Simulation summary

Crystal  Space group  System  Theory  Remark  Result  experiment
VNb4TiN6  No. 25  external pressure of 12 GPa  r2SCAN  -  longest distance from V to its first shell of neighbours 2.155 Å; change in volume -3.477 %  -
elemental antimony (Sb)  No. 221  external pressure of 2 GPa  PBE  -  lattice constant a 3.067 Å; density 7.006 g/cm³; mean distance to the nearest neighbour 3.067 Å; shortest distance from Sb to its first shell of neighbours 3.067 Å; longest distance from Sb to its first shell of neighbours 3.067 Å; change in volume -3.395 %  Sb (Pm-3m) at ambient pressure: a = 3.16 Å (diffraction); Sb (phase not stated) at ambient pressure: density 6.691 g/cm³ (298 K, compressed)
Sb2FeGaO6  No. 146  under biaxial strain of -3% in the (0001) plane  SevenNet-0 (machine-learned potential)  -  volume 12.3 Å³/atom  -
Al2Ir  No. 139  -  r2SCAN+rVV10  -  energy of formation -0.77 eV/atom  -
Sn2NiCu4Ag  No. 160  external pressure of 4 GPa  PBEsol  -  volume 14.0 Å³/atom  -
Al2AsSb  P3m1  -  PET-OMAD-S+D3(BJ) (machine-learned potential)  without LO-TO splitting  top optical phonon 364 cm-1  -
Sn2CGe  No. 160  -  PBE  doubtful: it includes the strain energy of another functional's geometry  energy of formation 0.64 eV/atom  -
CrN  P-6m2  on the lattice of WN  WC  -  net moment 0.39 μB/atom  -
Sn2Au3Pd3  No. 25  external pressure of 4 GPa  r2SCAN  -  density of states within about 0.2 eV of the Fermi level 0.354 states/eV per atom  -
PbAu2O4  I41/a  -  PBEsol  doubtful: the gap is so narrow that the bands may be inverted  mean electron mass 1.07 m_e  -
TaLi7O6  No. 146  -1.5% [0001] uniaxial strain  PBE  -  computed band gap 4.55 eV  -
CuPt-ordered InGaAs2  R3m  -  LDA  -  volume 24.8 Å³/atom  -
ordered Sn0.125Ge0.875  No. 156  -  SCAN  -  volume 24.4 Å³/atom  -
MgSrO2  No. 166  -  rigid-ion Morse (force field)  -  elastic constant C44 67.02 GPa; Poisson's ratio (Hill average) 0.315; longitudinal speed of sound in a polycrystal 6.005 km/s; transverse speed of sound in a polycrystal 3.122 km/s; elastic Debye temperature 442.9 K  -
calcio-olivine (calcium orthosilicate)  -  under biaxial strain of -1.2% in the (010) plane  rigid-ion Morse (force field)  -  energy relative to the unstrained cell 1.949 meV/atom; mean in-plane stress, positive in tension -1.896 GPa  -
PbCsClI2  No. 47  external pressure of 3 GPa  PBE  -  volume 39.4 Å³/atom  -
GaB4N5  R3m  +2% biaxial strain in the (10-10) plane  PBEsol  -  computed smallest direct gap 2.340 eV  -
magnesium monosulfide (MgS)  No. 156  +2% (0001) biaxial strain, out-of-plane dimension fixed  r2SCAN  without LO-TO splitting  top optical phonon 408 cm-1  unstrained MgS (Fm-3m): highest zone-centre phonon 240 cm⁻¹ (infrared spectroscopy)
Ba2InSbTe5  Cmc21  -  MACE-MPA-0 (machine-learned potential)  -  bulk modulus 26 GPa  -
parkerite-type Bi2Pd3Se2  -  under biaxial strain of +1% in the (100) plane  PBE  -  volume 22.9 Å³/atom  -
InBaNaP2  No. 115  -  PET-OMAD-S (machine-learned potential)  -  energy of formation -0.20 eV/atom  -
MnVZr  No. 74  -  r2SCAN+rVV10  -  density of states within about 0.2 eV of the Fermi level 0.734 states/eV per atom  -
ordered Hf0.25Zr0.5Ti0.25N  No. 12  +1% [001] uniaxial strain  rev-vdW-DF2  -  density of states within about 0.2 eV of the Fermi level 0.382 states/eV per atom  -
Al2BiLaO6  No. 155  -  SevenNet-l3i5 (machine-learned potential)  -  lowest optical phonon at the zone centre (negative if imaginary) -89.28 cm⁻¹  -